First-principles data

Compound & Symmetry & System & Method & Remark & Result & experiment \\
\hline
Cu$_{2}$InAlO$_{5}$ & P6$_{3}$/mmc, no. 194 & - & r2SCAN+D4 & - & electronic DOS in a window of about ±0.4 eV centered on the Fermi energy 0.354 states/eV per atom; spin polarization P close to the Fermi level -87.13 %; maximum atom-resolved spin moment 0.660 μB & - \\
orthorhombic tridymite (SiO$_{2}$) & C222$_{1}$, no. 20 & - & r²SCAN & - & calculated smallest direct gap 6.171 eV & SiO2 (P42/mnm): optical gap = 8.75 eV (single crystal, 290 K, optical absorption threshold) \\
HgZnS2 & P3m1 & -0.8% uniaxial strain along [0001] & PET-MAD-S 1.6 (machine-learned potential) & without LO-TO splitting & top zone-centre optical mode 326 1/cm & - \\
ordered Hf$_{0.25}$Zr$_{0.75}$Se$_{2}$ & C2/m, no. 12 & - & PET-OMat-S (machine-learned potential) & - & volume per atom 26.4 Å3/atom & - \\
ordered Ge$_{0.5}$Sn$_{2.5}$N$_{4}$ & Pm, no. 6 & - & HSE06 & - & calculated smallest direct gap 1.702 eV & - \\
ordered Ga$_{0.25}$Al$_{0.75}$N & Cc, no. 9 & - & PBEsol & - & formation enthalpy -1.29 eV per atom & - \\
ZrOHCl & Pmm2, no. 25 & biaxially strained by +1.6% in the (001) plane, cell otherwise fixed & PBE & - & electronic DOS in a window of about ±0.2 eV centered on the Fermi energy 0.592 states/eV per atom; Fermi velocity averaged over the Fermi surface 2.087 10⁵ m/s; ΔE vs. the undeformed cell 3.778 meV atom⁻¹; direction-averaged in-plane stress σ$_{ip}$ (positive for tension) 2.899 GPa & - \\
Sr$_{2}$Zr$_{2}$As$_{3}$Cl$_{3}$ & Amm2, no. 38 & - & PBE & doubtful & electronic DOS in a window of about ±0.2 eV centered on the Fermi energy 0.138 states/eV per atom & - \\
Ti$_{2}$SiO$_{6}$ & C2, no. 5 & uniaxial strain ε = -2% along [001] & PBEsol & - & maximum first-shell Ti–neighbour separation r$_{max}$ 1.816 Å & - \\
PtZrSe$_{4}$ & - & 2D slab & r²SCAN & doubtful: it includes the strain energy of another functional's geometry & formation enthalpy -0.89 eV per atom & - \\
Pt4Ni2Ge2Si & Amm2 & - & PBEsol & - & calculated E$_{g}$ 0.00 eV & - \\
MgPbO$_{2}$ & P4mm, no. 99 & - & LDA & doubtful & directional harmonic mean hole mass ⟨1/m$_{h}$*⟩⁻¹ 1.207 m_0 & - \\
YLiOS & P3m1 & - & PBE & - & volume per atom 17.9 Å3/atom & - \\
BiFeTa$_{2}$O$_{8}$ & Cm, no. 8 & uniaxial strain ε = +1% along [010] & PBEsol & - & maximum atom-resolved spin moment 3.974 μB; ΔE vs. the undeformed cell 1.049 meV atom⁻¹; stress along the uniaxial loading direction (positive for tension) 2.854 GPa & - \\
MnFeNi$_{2}$ & I-4m2, no. 119 & - & MEAM (force field) & - & bulk modulus B$_{0}$ 167 GPa & - \\
BaSiCS & - & 2D slab, lattice fixed to that of PbSiCS & r²SCAN & doubtful & conduction band minimum below the vacuum level 4.73 eV & - \\
4H-Ge & - & - & r2SCAN+D3(BJ) & - & calculated E$_{g}$ 0.26 eV & - \\
Cs$_{2}$Pb$_{2}$ClBr$_{5}$ & Fmm2, no. 42 & -0.8% biaxial strain parallel to (010) & PBEsol & - & effective mass of electrons 0.22 m_0 & - \\
TaNbMo$_{2}$P$_{4}$ & Amm2, no. 38 & +1.5% biaxial strain parallel to (001) & PBE & - & electronic DOS in a window of about ±0.2 eV centered on the Fermi energy 0.499 states/eV per atom; ΔE vs. the undeformed cell 8.193 meV atom⁻¹; direction-averaged in-plane stress σ$_{ip}$ (positive for tension) 5.779 GPa & - \\
SnSi3Ge4 & Cm & +0.8% biaxial strain in the (001) plane & PBE & - & maximum first-shell Si–neighbour separation r$_{max}$ 2.511 Å; out-of-plane strain ε$_{⊥}$ for the (001) orientation -0.337 % & - \\
Mn4CrO8 & C2/m & - & r²SCAN & - & magnetization M 1.38 μB per atom & - \\
Pb$_{3}$ZrTi$_{2}$O$_{9}$ & P4mm, no. 99 & uniaxial strain ε = +1% along [001] & LDA & - & a-axis lattice constant 3.918 Å; lattice constant c 12.49 Å; density 8.252 g/cm³; average nearest-neighbour interatomic distance 2.034 Å; d$_{min}$(O–first shell) 1.768 Å; maximum first-shell O–neighbour separation r$_{max}$ 2.210 Å & - \\
Zr$_{2}$HfGeSi$_{2}$N$_{8}$ & Cm, no. 8 & - & MACE-MPA-0 (machine-learned potential) & - & volume per atom 12.0 Å3/atom & - \\
ordered Ge$_{1.5}$Sn$_{1.5}$N$_{4}$ & R3, no. 146 & - & PBEsol & - & calculated smallest direct gap 0.720 eV & - \\
CaCl2-type CaBr$_{2}$ & - & - & HSE06@PBE & - & calculated smallest direct gap 5.966 eV & - \\
NbOBrI & - & 2D slab & PBEsol & - & E$_{vac}$ − E$_{VBM}$ 5.52 eV & - \\
CaZnO$_{2}$ & P3m1, no. 156 & - & GW (G0W0@PBE) & - & calculated E$_{g}$ 2.84 eV & - \\
HfPtSSe$_{3}$ & - & 2D slab & PBE & - & calculated E$_{g}$ 0.56 eV & - \\
MnWSb$_{2}$ & P-3m1, no. 164 & - & PBE & doubtful & spin polarization P close to the Fermi level -53.00 % & - \\
In2SeS & P63mc & at 4 GPa & PET-OMat-S+D3(BJ) (machine-learned potential) & - & frequency of the lowest Γ-point optical mode (negative values denote imaginary frequencies) 27.87 1/cm & - \\
TiNbCo$_{4}$ & F-43m, no. 216 & -1.5% biaxial strain parallel to (001) & SevenNet-l3i5 (machine-learned potential) & - & volume per atom 12.4 Å3/atom & - \\
RuCoPtNi & Pmmm, no. 47 & - & PBE & not the ground state & magnetization M 0.68 μB per atom & - \\